Crystal  Symmetry  System  Theory  Remark  Result  experimental value
cubic Zr<sub>5</sub>Nb<sub>3</sub>N<sub>8</sub>  Im-3m, cubic  -  PBEsol  -  shear modulus 161 GPa; Young's modulus 409 GPa  -
As2 Li2 Mn3 Rb1 Sb1  No. 129  -  r²SCAN  -  formation energy -0.61 eV/atom  -
rhombohedral Sr<sub>3</sub>Bi<sub>4</sub>O<sub>13</sub>  R3m, rhombohedral  -  vdW-DF-cx  the magnetic order is undecided  magnetic moment 0.01 μB/atom  -
Ba2BiScO6  Fm-3m  (311) surface  r²SCAN  -  surface energy 1.06 J/m2  -
orthorhombic Ca<sub>8</sub>Y<sub>4</sub>Cu<sub>3</sub>O<sub>6</sub>N<sub>6</sub>  Immm, orthorhombic  -  r²SCAN  -  surface energy of the lowest termination of the easiest face 0.77 J/m²  -
trigonal BaTb<sub>2</sub>Ir<sub>6</sub>  P-3m1, trigonal  -  r²SCAN  -  formation energy -0.65 eV/atom  -
rhombohedral Li<sub>4</sub>BaAs<sub>2</sub>  R-3m, rhombohedral  temperature: 300, doping: 20  a constant relaxation time in r²SCAN with spin-orbit coupling  -  Seebeck coefficient with 10²⁰ electrons per cm³ at 300 K from the bands alone -132 μV/K; Seebeck coefficient with 10²⁰ holes per cm³ at 300 K from the bands alone 117 μV/K  -
monoclinic ZnNiSi<sub>2</sub>O<sub>6</sub>  C2/c, monoclinic  -  r²SCAN+U  -  bulk modulus 112 GPa  -
chalcopyrite CuBS<sub>2</sub>  -  -  an optimally tuned hybrid with spin-orbit coupling  -  calculated band gap 2.94 eV  band gap = 3.61 eV (powder, UV-Vis diffuse reflectance)
monoclinic AcCu<sub>8</sub>In<sub>7</sub>O<sub>16</sub>(100) surface  P2/m, monoclinic  -  r²SCAN  -  surface energy 0.74 J/m2  -
monoclinic ZnMo<sub>2</sub>O<sub>4</sub>  P2, monoclinic  -  r²SCAN+U  -  magnetic moment 0.00 μB/atom  -
tetragonal Co<sub>5</sub>GeB<sub>2</sub>(001) surface  I4/mcm, tetragonal  slab: large  learned potential, on a structure that it relaxed and DFT didn't  -  adsorption energy of COOH by a learned potential, on a structure that it relaxed and DFT didn't -0.80 eV; adsorption energy of HCOO by a learned potential, on a structure that it relaxed and DFT didn't -1.16 eV; adsorption energy of COOH less that of HCOO by a learned potential, on a structure that it relaxed and DFT didn't 0.36 eV  -
Ti7N8  P-43m  -  r²SCAN  -  shear modulus 173 GPa; Young's modulus 424 GPa  -
orthorhombic CdTe  Pbca, orthorhombic  -  r²SCAN+rVV10  -  density 5.68 g/cm³; energy above competing phases 53 meV/atom; cohesive energy 2.36 eV/atom  CdTe (F-43m): density = 5.86 g/cm³ (300 K), cohesive energy = 2.06 eV per atom (heats of formation)
MgHg2CdSe4  I-42m  neutral Se vacancy, Se-rich  r²SCAN+rVV10  -  formation energy 2.12 eV  -
monoclinic Gd<sub>4</sub>GaTe<sub>3</sub>  P2/c, monoclinic  -  r²SCAN  -  formation energy -1.38 eV/atom  -